Simulation summary

## LaNiAl2 (Cmcm)
r2SCAN+rVV10 results
volume per atom: 19.7 Å3/atom

## BaLaTe2 (R-3m)
r2SCAN results
volume per atom: 38.3 Å3/atom

## PbSn4SeTe4 (I4/mmm)
PBEsol results
volume per atom: 30.5 Å3/atom

## In3Al2P2Sb3 (R3m), -1.5% biaxial strain in the (0001) plane
r2SCAN results
volume per atom: 28.3 Å3/atom

## NaLiHg2I6 (Cm)
r2SCAN results
volume per atom: 38.5 Å3/atom

## TiWSi2C4 (P3m1)
r2SCAN+SOC results
volume per atom: 11.6 Å3/atom

## Co3Ga (I4/mmm)
HSE06 results
remark: doubtful
volume per atom: 12.3 Å3/atom

## rutile SnO2, uniaxial strain ε = -1% along [001]
MACE-MPA-0 (machine-learned potential) results
volume per atom: 12.5 Å3/atom
lab value: unstrained SnO2 (P42/mnm): volume 11.91 Å³/atom (diffraction)

## Cd3Zn2Te5 (R3m)
PET-MAD-S 1.6+D3(BJ) (machine-learned potential) results
volume per atom: 31.8 Å3/atom

## In2GaAlP4 (Cm), -3.6% biaxial strain parallel to (100)
LDA results
volume per atom: 21.1 Å3/atom

## AuMg2GaO4 (I-42m)
PBEsol results
volume per atom: 12.7 Å3/atom

## Ti3MoIn2 (P4/mmm)
r2SCAN results
volume per atom: 18.0 Å3/atom

## Zr3Rh6Fe2Co (C2/m)
PET-OMat-S (machine-learned potential) results
remark: not the ground state
volume per atom: 15.1 Å3/atom

## GaAs (P6_3/mmc)
r2SCAN results
volume per atom: 19.1 Å3/atom
lab value: GaAs (F-43m): volume 22.59 Å³/atom (diffraction)

## HfW2N (Cmmm)
PET-OMat-S (machine-learned potential) results
volume per atom: 14.7 Å3/atom

## SrMgAsBr (P4/nmm)
r2SCAN results
volume per atom: 27.1 Å3/atom